Calculated properties

1. La$_2$YHf in No. 47: PBEsol ΔH$_f$ 0.16 eV per atom
2. ordered PbS$_{0.2}$Se$_{0.4}$Te$_{0.4}$ in No. 160: PBEsol V/N 29.7 Å^3/atom
3. TiIn3 in I4/mmm: HSE06 ΔH$_f$ -0.08 eV per atom
4. Cd$_3$Sc$_3$Sb$_3$SeS$_2$ in No. 8: LDA (remark: doubtful) hole effective mass (harmonic mean over directions) 1.147 m₀
5. YCuTe$_2$O$_8$ in No. 2: MACE-MPA-0 (machine-learned potential) (remark: doubtful: it relaxed to a cell whose proportions differ from the given one's by over 8%; without LO-TO splitting) top zone-centre optical mode 738 cm^-1
6. ZrTaMo2Ge2 in P4mm: PBEsol density of states N(E) averaged over approximately E$_F$ ± 0.2 eV 0.678 states/eV per atom
7. NaCl-type magnesium selenide, under 4.5 GPa: r2SCAN (remark: without LO-TO splitting) top zone-centre optical mode 219 cm^-1
8. Ag4AuSn in C2, -3.6% uniaxial strain along [001]: HSE06 V/N 18.4 Å^3/atom
9. CaGa2SiPN3 in Cm: r2SCAN average N nearest-neighbor distance 1.757 Å, average P nearest-neighbor distance 2.190 Å
10. ordered In$_{0.2}$Ga$_{0.2}$Al$_{0.6}$P in No. 44: GFN1-xTB (tight binding) V/N 22.5 Å^3/atom
11. ε-indium monoselenide, +2.4% equibiaxial strain in (0001): rev-vdW-DF2 softest optical mode frequency at q = 0 (negative if unstable) 23.34 cm^-1
12. ordered InSb$_{0.5}$As$_{0.5}$ in No. 123: PET-OMAD-S (machine-learned potential) ω$_{max}$(Γ) of the simulation cell 160.6 cm^-1, ΔE$_{mix}$ vs. Fm$\bar{3}$m InAs and Fm$\bar{3}$m InSb 37.06 meV/atom
13. SrGa2P2 in P63/mmc: PET-OMAD-S (machine-learned potential) G$_{Hill}$ 45.10 GPa, aggregate Young's modulus Y (VRH) 108.0 GPa, stiffness matrix element C11 120.3 GPa, stiffness matrix element C12 32.49 GPa, stiffness matrix element C13 26.66 GPa, stiffness matrix element C33 121.8 GPa
14. BiSbSe2Te in P21/m: PBEsol+D3(BJ) V/N 27.7 Å^3/atom
15. Sc$_4$As$_3$Se in No. 221: optB86b-vdW V/N 20.2 Å^3/atom
16. Cs$_2$LiInCl$_6$ in No. 164, ε_[1$\bar{1}$00] = -0.75%, uniaxial: PBEsol V/N 27.9 Å^3/atom; vs expt.: unstrained Cs2LiInCl6 (R-3m): volume = 28.02 Å³/atom (diffraction)
17. Zr$_2$Cd in No. 194, in the Zr$_2$In lattice: HSE06 calculated E$_g$ 0.00 eV
18. cristobalite-type PNO in No. 24, under biaxial strain of +2% in the (010) plane, other dimensions fixed: r2SCAN (remark: without LO-TO splitting) top zone-centre optical mode 1306 cm^-1
19. NaAlSn$_2$O$_6$ in No. 146: MACE-MPA-0 (machine-learned potential) incompressibility 145 GPa
20. gadolinium pyrosilicate (Gd$_2$Si$_2$O$_7$) in No. 12, under biaxial strain of +1.5% in the (100) plane, other dimensions fixed: r2SCAN net spin moment 1.27 μ_B/atom
21. Hf$_3$TeSe$_8$ in No. 166: r²SCAN+rVV10 calculated E$_g$ 1.22 eV
22. rock salt niobium(IV) carbide in No. 225, under biaxial strain of +2% in the (110) plane, other dimensions fixed: PBEsol+DMFT calculated E$_g$ 0.00 eV; vs expt.: unstrained NbC (NaCl type, Fm-3m): band gap = 0 eV (a metal, no gap)
23. ordered HgSe$_{0.4}$Te$_{0.6}$ in No. 160, in the Cd$_5$Se$_2$Te$_3$ lattice: PBEsol (remark: without LO-TO splitting) top zone-centre optical mode 168 cm^-1
24. Ba$_2$LaTaO$_6$ in No. 14: r2SCAN V/N 16.2 Å^3/atom